1. Ge2SiN4 [I-42d], neutral Si vacancy, 28-atom cell: r2SCAN (remark: doubtful) largest local magnetic moment (spin contribution) 0.562 μB
2. CrBr3 [R-3]: LDA largest local magnetic moment (spin contribution) 3.173 μB [observed: ordered moment 2.83 μB (rhombohedral BiI3 type, for Cr, polarized neutron diffraction)]
3. orthorhombic MnCrAl2O4Cl4 [Fmm2], sheet, number of layers: 1: LDA+U largest local magnetic moment (spin contribution) 3.924 μB
4. orthorhombic Fe3CoPdNi (010) surface [Amm2], 5.5 Å thick layer: r2SCAN largest local magnetic moment (spin contribution) 3.248 μB
5. monoclinic VNbO4 [P21/c]: HSE06 largest local magnetic moment (spin contribution) 1.486 μB
6. rhombohedral MnBiSbTe4 [R3m]: LDA largest local magnetic moment (spin contribution) 4.548 μB
7. monoclinic HfTaRu2O8 [C2/m]: HSE06 largest local magnetic moment (spin contribution) 1.211 μB
8. monoclinic ordered Zr0.5Ti0.5O2 [P2/c], neutral Ti-site vacancy, 36-atom simulation cell: PBEsol largest local magnetic moment (spin contribution) 0.678 μB
9. orthorhombic TiRuO4 (100) surface [Cmmm], 6.5 Å thick layer: r2SCAN+D3(BJ) largest local magnetic moment (spin contribution) 0.979 μB
10. rhombohedral ordered Cd0.5Hg0.5S0.5Te0.5 [R3m], Cu dopant on a Cd site, 1 of 7 replaced: HSE06 largest local magnetic moment (spin contribution) 0.214 μB
11. trigonal TiSnS4 [P3m1], vanadium dopant on a Sn site, 1 of 4 replaced: PBE0 largest local magnetic moment (spin contribution) 1.230 μB
12. cubic Sr2RuFeO6 [Fm-3m], Ga dopant on a Fe site, 1 of 4 replaced: PBE (remark: not the ground state) largest local magnetic moment (spin contribution) 3.549 μB
13. rhombohedral BiFe2AlO6 [R3]: AM05 largest local magnetic moment (spin contribution) 3.678 μB
14. monoclinic VNbSe4 [P2/m], sheet, number of layers: 1: PBE+D3(BJ) largest local magnetic moment (spin contribution) 0.989 μB
15. cubic Cs2NaFeF6 (110) surface [Fm-3m], 9.2 Å thick layer: PBEsol largest local magnetic moment (spin contribution) 4.125 μB
16. wurtzite-derived ZnSiN2, Ga dopant on a Si site, 25% Ga doping: r2SCAN+rVV10 largest local magnetic moment (spin contribution) 0.154 μB
17. monoclinic GaAl6As7 [Cm], neutral As-site vacancy (site 6 of 7), 42-atom simulation cell: r2SCAN largest local magnetic moment (spin contribution) 0.090 μB
18. CdCl2-type CoCl2 [R-3m], sheet, number of layers: 1: HSE03 largest local magnetic moment (spin contribution) 2.687 μB
19. monoclinic MnPS3 [C2/m], sheet, number of layers: 1: LDA (remark: not the ground state) largest local magnetic moment (spin contribution) 4.035 μB
20. orthorhombic ordered Ge0.5Si0.5O2 [C2221], neutral Si-site vacancy, 24-atom simulation cell: r2SCAN (remark: doubtful) largest local magnetic moment (spin contribution) 0.853 μB
21. cubic ordered In0.75Ga0.25Sb [P-43m], Hf dopant on a Ga site, 1 of 4 replaced: PW91 largest local magnetic moment (spin contribution) 0.571 μB
22. FePS3, sheet: RPBE largest local magnetic moment (spin contribution) 2.900 μB
23. cubic MoCoSi [F-43m]: SCAN largest local magnetic moment (spin contribution) 0.532 μB
24. monoclinic Hf2TiVO8 [Cm], N dopant on an O site (next to 1 Hf, 1 Ti and 1 V), 12.5% N doping: PBEsol (remark: doubtful) largest local magnetic moment (spin contribution) 0.000 μB